DFT results

zinc-blende Si0.5Ge0.5 (space group F-43m, no. 216)
functional: r2SCAN
highest Γ-point phonon frequency of the simulation cell: 414.6 cm^-1

SrZn2Bi2 (space group P-3m1)
functional: HSE06
mean atomic volume: 29.5 Å3/atom

Li2RaS4Si (space group I-42m, no. 121)
functional: r2SCAN
calculated VBM–CBM gap: 3.25 eV

Al2F4V (space group I4/mmm, no. 139), fixed VTl2F4 cell
functional: MACE-MPA-0 (machine-learned potential)
remark: without LO-TO splitting
highest Γ-point phonon frequency: 778 cm^-1

Ca2PdAu (space group Fm-3m), +1% biaxial strain in the (110) plane
functional: AM05
mean atomic volume: 22.3 Å3/atom

ordered Mo0.5W0.5Te2 (space group P-3m1, no. 164), 2:2 superlattice
functional: PBEsol+DMFT
largest lasting magnetic moment of any d shell in the paramagnetic regime: 0.024 μB
maximum short-time (τ = 0) d-shell moment: 1.785 μB

W2CoRh (space group Pmm2)
functional: LDA
D(E) averaged from about 0.2 eV below to about 0.2 eV above EF: 0.807 states/eV per atom
average vF: 4.365 10⁵ m/s

IrGe (space group Pnma)
functional: HSE06
remark: doubtful: it includes the strain energy of another functional's geometry
formation energy from the elements: -0.46 eV atom⁻¹
measured: formation enthalpy = -66.2 kJ/mol (by direct synthesis calorimetry)

Sc7Ti (space group P-6m2, no. 187)
functional: LDA
D(E) averaged from about 0.4 eV below to about 0.4 eV above EF: 1.597 states/eV per atom
mixing energy relative to Ti and Sc in the P63/mmc structure: 39.14 meV/atom

N4V3Zr3 (space group R32, no. 155)
functional: r2SCAN+SOC
formation energy from the elements: -1.24 eV atom⁻¹

CsAlO2 (space group I-42d), on the lattice of RbAlO2
functional: PBEsol
calculated direct band gap: 5.085 eV

ScIrGa2 (space group Cmcm), at 1.5 GPa
functional: HSE06
softest optical mode frequency at q = 0 (negative if unstable): 75.33 cm^-1